Simulation summary

r2SCAN+rVV10 gives Li3BN2 (I4/mmm, No. 139) a volume per atom of 9.6 Å³ per atom. In experiments on Li3BN2 (P42/mnm), the volume is 9.45 Å³/atom (diffraction). DD-r2SCANH with spin-orbit coupling gives Na3AuO2 (Fmmm, No. 69) a DD-r2SCANH minimum direct gap minus fundamental gap of 0.22 eV. PBE gives BaRh2B2C (I4/mmm, No. 139) a heat of formation of -0.20 eV/atom. r2SCAN+U gives Fe2OF4 (P-1, No. 2) a max. atomic moment of 3.99 μ_B, a μ_0M_s of 0.00 T and an energetic preference for ferromagnetism over the lowest-lying alternative ordering of -179 meV per magnetic atom. r2SCAN gives LiAgC2 (P-6m2) a heat of formation of 0.34 eV/atom. r2SCAN+U predicts that Cs2V2HBr5 (Ama2, No. 40) has a max. atomic moment of 1.95 μ_B, a μ_0M_s of 0.00 T and an energetic preference for ferromagnetism over the lowest-lying alternative ordering of -121 meV per magnetic atom. PBE predicts that Fe2MnSn (Cmcm) has a total magnetic moment per atom of 1.76 Bohr magnetons per atom. In the lab, Fe2MnSn (P63/mmc) shows a saturation moment per atom of 1.468 μB (polycrystal, 10 K). r2SCAN+rVV10 gives RbAuUSe3 (Cmcm, No. 63) a heat of formation of -1.24 eV/atom. r2SCAN predicts that LiB3O5 (P212121) has a total magnetic moment per atom of 0.00 Bohr magnetons per atom. r2SCAN gives SrBiCo2O6 (C2, No. 5) a heat of formation of -1.54 eV/atom. HSE06 gives kesterite Na2ZnSnS4 a heat of formation of -0.94 eV/atom. r2SCAN+rVV10 predicts that CaCdSb2 (Imm2) has a heat of formation of -0.61 eV/atom. HSE06 gives SrLa2H8 (I4/mmm, No. 139) a total magnetic moment per atom of 0.00 Bohr magnetons per atom. r2SCAN predicts that VFeCo3B5 (P21/m) has a mass density of 7.05 g/cm^3, a formation energy ΔE_cp relative to the most competing phases of 74 meV/atom, a cohesive energy E_c of 5.81 eV/atom and a density of states at the Fermi level of 0.23 per eV per atom. r2SCAN gives Ti8Pt3B6 (Cmmm, No. 65) a heat of formation of -0.93 eV/atom. r2SCAN predicts that Sc4NiC2O (Pmma) (no spin) has a heat of formation of -1.26 eV/atom. r2SCAN predicts that TiMnSn4 (P4/nbm) has a calculated bandgap energy of 0.00 eV. r2SCAN gives K9Mn2As2F7 (I4/mmm, No. 139) a total magnetic moment per atom of 0.00 Bohr magnetons per atom. r2SCAN+U+rVV10 gives Li5V2Mo3O10 (P1, No. 1) a mass density of 5.04 g/cm^3 and a formation energy ΔE_cp relative to the most competing phases of 59 meV/atom. r2SCAN+U predicts that TiO2 (P-31m, No. 162) (no spin) has a volume per atom of 10.2 Å³ per atom. In experiments on TiO2 (P42/mnm), the volume is 10.40 Å³/atom (diffraction). r2SCAN gives SrMg3GeN4 (Cm, No. 8) a heat of formation of -0.83 eV/atom. r2SCAN+rVV10 with independent particles and HSE06's gap, where absorption reaches 1 per μm predicts that Tl2PdI4Br2 (Pc) (gap: HSE06, wavelength: 589, thickness: 500) (remark: by direct transitions alone, 0.17 eV above the indirect gap) has a photon energy at α = 1 × 10⁴ cm⁻¹ of 1.03 eV. HSE06 with spin-orbit coupling gives vacancy-ordered double perovskite Rb2PdI6 a calculated bandgap energy of 0.48 eV. r2SCAN+U predicts that cubic BaFeO3 has a max. atomic moment of 3.60 μ_B, a μ_0M_s of 0.75 T, a magnitude of the spin polarisation of the Fermi-level density of states of 63 % and an energetic preference for ferromagnetism over the lowest-lying alternative ordering of 83 meV per magnetic atom. When BaFeO3 (Pm-3m) is measured, the saturation moment per atom is 0.7 μB (cubic perovskite, powder, in a saturating field, magnetisation).